Calculated properties

We ran r2SCAN on MnFeCo2Ni4 (Pmm2) (+1% uniaxial strain along [100]) and found that its net magnetic moment μ is 1.62 μB per atom. When orthorhombic lithium copper vanadate (-4.5% biaxial strain in the (010) plane) is calculated with PBEsol, the net magnetic moment μ is 0.14 μB per atom. As measured, unstrained LiCuVO4 (Imma) has a saturation moment per atom of 0.1643 μB (single crystal, in a saturating field, along c, 1.3 K, pulsed-field magnetisation). We ran PBE on Fe5Ni2Pt3 (P4/mmm) (+0.75% uniaxial strain along [100]) and found that its net magnetic moment μ is 1.65 μB per atom. When Br3CsV (P63/mmc) (spins alternating (0001) planes) is calculated with PBE, the net magnetic moment μ is 0.00 μB per atom. When CrO6ScSr3 (R-3c) is calculated with r2SCAN, the net magnetic moment μ is 0.00 μB per atom. When L10-ordered iron platinum (at 10 GPa) is calculated with AM05, the net magnetic moment μ is 1.56 μB per atom. As measured, FePt (P4/mmm) at ambient pressure has a net moment of 1.7 μB/atom. We ran PBEsol on BaCrSb2 (I4/mmm) (-0.75% uniaxial strain along [001]) and found that its net magnetic moment μ is 0.00 μB per atom. We ran LDA on MoO4Sn (Cmmm) (+1.5% biaxial strain in the (001) plane) and found that its net magnetic moment μ is 0.29 μB per atom. We ran LDA (VWN) on Heusler FeRu2Sn and found that its net magnetic moment μ is 0.98 μB per atom. In the lab, it shows a saturation moment per atom of 0.825 μB (Heusler, 77 K, in a field of 7 kOe). We ran PBE on EuGa3Al (I4mm) (+2.4% uniaxial strain along [001]) and found that its net magnetic moment μ is 1.38 μB per atom. We ran PBEsol on BaFe2HfO6 (R3) (-2.4% biaxial strain in the (0001) plane) and found that its net magnetic moment μ is 0.00 μB per atom. When FeHfSb3 (Pbcm) is calculated with PBE, the net magnetic moment μ is 0.00 μB per atom.